| crystal | space group | case | experiment | functional | result |
|---|---|---|---|---|---|
| AgSb | P3m1 | - | - | GGA-PBEsol | density 8.749 g/cm³; mean distance to the nearest neighbour 2.891 Å; lattice constant a 3.174 Å; lattice constant c 9.992 Å; mean distance from the Sb site to its 12 nearest neighbours 3.248 Å |
| ZrTaAl$_{2}$ | P4/mmm, No. 123 | - | - | GGA-PBEsol | density 7.755 g/cm³; mean distance to the nearest neighbour 2.871 Å; lattice constant a 2.889 Å; lattice constant c 8.365 Å; mean distance from the Zr site to its 12 nearest neighbours 2.952 Å |
| Mg$_{6}$BiAs$_{3}$ | Cm, No. 8 | - | - | GGA-PBEsol | density 4.228 g/cm³; mean distance to the nearest neighbour 2.678 Å; lattice constant a 15.54 Å; lattice constant b 4.281 Å; lattice constant c 7.746 Å; β of the conventional cell 117.9 ° |
| AgMo$_{3}$ | P4/mmm, No. 123 | - | - | GGA-PBEsol | density 10.44 g/cm³; mean distance to the nearest neighbour 2.709 Å; lattice constant a 3.264 Å; lattice constant c 5.908 Å; mean distance from the Ag site to its 8 nearest neighbours 2.808 Å |
| alpha-Zr | - | - | density = 6.44 g/cm³ (298 K), a = 3.231, c = 5.148 Å | GGA-PBEsol | density 6.741 g/cm³; mean distance to the nearest neighbour 3.150 Å; lattice constant a 3.186 Å; lattice constant c 5.114 Å; mean distance from the Zr site to its 12 nearest neighbours 3.168 Å |
| SrIr$_{2}$ | Fd$\bar{3}$m, No. 227 | under biaxial strain of -1.5% in the (001) plane | - | GGA-PBEsol | density 14.23 g/cm³; mean distance to the nearest neighbour 2.817 Å; shortest distance from Ir to its first shell of neighbours 2.660 Å; longest distance from Ir to its first shell of neighbours 2.706 Å; strain normal to the (001) plane 1.833 % |
| BaV$_{2}$H$_{2}$ | P$\bar{3}$m1, No. 164 | - | - | GGA-PBEsol | density 5.110 g/cm³; lattice constant a 4.022 Å; lattice constant c 5.595 Å |
| SrNa | Pm$\bar{3}$m, No. 221 | - | - | GGA-PBEsol | density 2.078 g/cm³; mean distance to the nearest neighbour 3.858 Å; lattice constant a 4.454 Å; mean distance from the Na site to its 8 nearest neighbours 3.858 Å |
| BaCd$_{3}$F$_{8}$ | Pm$\bar{3}$m, No. 221 | - | - | GGA-PBEsol | density 5.973 g/cm³; mean distance to the nearest neighbour 2.392 Å; lattice constant a 5.585 Å; mean distance from Cd to its 8 nearest neighbours 2.377 Å; mean distance from Ba to its 8 nearest neighbours 2.552 Å |
| GaB$_{3}$As$_{4}$ | P$\bar{4}$3m, No. 215 | - | - | GGA-PBEsol | density 5.279 g/cm³; mean distance to the nearest neighbour 2.152 Å; lattice constant a 5.019 Å; mean distance from Ga to its 4 nearest neighbours 2.323 Å; mean distance from B to its 4 nearest neighbours 2.128 Å |
| zinc-blende GaSb | F-43m | -1.2% biaxial strain in the (001) plane | unstrained GaSb (F-43m): density = 5.61 g/cm³ (300 K) | GGA-PBEsol | density 5.651 g/cm³; mean distance to the nearest neighbour 2.634 Å; shortest distance from Sb to its first shell of neighbours 2.634 Å; longest distance from Sb to its first shell of neighbours 2.634 Å; strain normal to the (001) plane 1.018 % |
| α-LaC$_{2}$ | - | - | density = 5290 kg/m³ (CaC2 type), a = 3.94, c = 6.572 Å (body-centred tetragonal) | r2SCAN meta-GGA | density 5.274 g/cm³; mean distance to the nearest neighbour 1.740 Å; lattice constant a 3.951 Å; lattice constant c 6.571 Å; mean distance from the La site to its 10 nearest neighbours 2.822 Å |
| CuPt-ordered InGaAs$_{2}$ | - | - | - | GGA-PBEsol | density 5.450 g/cm³; mean distance to the nearest neighbour 2.500 Å; lattice constant a 4.156 Å; lattice constant c 20.43 Å; mean distance from the As site to its 4 nearest neighbours 2.550 Å |
| zinc-blende MgSe | F-43m | - | MgSe (phase not stated): density = 4.21 g/cm³ | GGA-PBEsol | density 3.281 g/cm³; mean distance to the nearest neighbour 2.570 Å; lattice constant a 5.935 Å; mean distance from the Mg site to its 4 nearest neighbours 2.570 Å |
| TiTaWC$_{3}$ | I4mm, No. 107 | - | - | GGA-PBEsol | density 11.98 g/cm³; mean distance to the nearest neighbour 2.126 Å; lattice constant a 3.082 Å; lattice constant c 13.10 Å; mean distance from the W site to its 6 nearest neighbours 2.179 Å |
| SiSn | P-6m2 | - | - | GGA-PBEsol | density 4.542 g/cm³; mean distance to the nearest neighbour 2.479 Å; lattice constant a 4.220 Å; lattice constant c 6.961 Å; mean distance from the Sn site to its 4 nearest neighbours 2.650 Å |
| antiperovskite Sc$_{3}$BIn | - | - | a = 4.56 Å (diffraction) | GGA-PBEsol | density 4.335 g/cm³; mean distance to the nearest neighbour 2.511 Å; lattice constant a 4.638 Å; mean distance from the In site to its 12 nearest neighbours 3.280 Å |
| antifluorite Mg$_{2}$Si | - | -1.5% [110] uniaxial strain | unstrained Mg2Si (Fm-3m): density = 2 g/cm³ (293 K, approximate value) | GGA-PBEsol | density 2.037 g/cm³; mean distance to the nearest neighbour 2.716 Å; shortest distance from Mg to its first shell of neighbours 2.716 Å; longest distance from Mg to its first shell of neighbours 2.741 Å; mean transverse strain 0.280 % |
| TiTa$_{2}$VC$_{4}$ | P4/mmm, No. 123 | - | - | r2SCAN meta-GGA | density 10.14 g/cm³; mean distance to the nearest neighbour 2.180 Å; lattice constant a 4.370 Å; lattice constant c 4.360 Å; mean distance from the Ti site to its 6 nearest neighbours 2.183 Å |
| TiNbB | P3m1, No. 156 | - | - | GGA-PBEsol | density 5.975 g/cm³; mean distance to the nearest neighbour 2.216 Å; lattice constant a 3.149 Å; lattice constant c 4.907 Å; mean distance from the B site to its 6 nearest neighbours 2.218 Å |
| AgLi | I41/amd | - | a = 3.961, c = 8.283 Å (powder diffraction); AgLi (CsCl type, Pm-3m): density = 5.99 g/cm³ | GGA-PBEsol | density 6.135 g/cm³; mean distance to the nearest neighbour 2.768 Å; lattice constant a 3.915 Å; lattice constant c 8.111 Å; mean distance from the Li site to its 12 nearest neighbours 2.802 Å |
| Nb$_{2}$TaCN$_{2}$ | P3m1, No. 156 | - | - | GGA-PBEsol | density 10.39 g/cm³; mean distance to the nearest neighbour 2.213 Å; lattice constant a 2.963 Å; lattice constant c 8.552 Å; mean distance from the Ta site to its 6 nearest neighbours 2.231 Å |
| ZrVWC$_{2}$ | R3m, No. 160 | - | - | GGA-PBEsol | density 9.701 g/cm³; mean distance to the nearest neighbour 2.122 Å; lattice constant a 3.092 Å; lattice constant c 21.70 Å; mean distance from the Zr site to its 3 nearest neighbours 2.222 Å |
| hcp Hf | P63/mmc | - | density = 13.3 g/cm³ (α), a = 3.19 Å (experimental value quoted from Kittel and Donohue) | GGA-PBEsol | density 13.77 g/cm³; mean distance to the nearest neighbour 3.089 Å; lattice constant a 3.157 Å; lattice constant c 4.989 Å; mean distance from the Hf site to its 12 nearest neighbours 3.123 Å |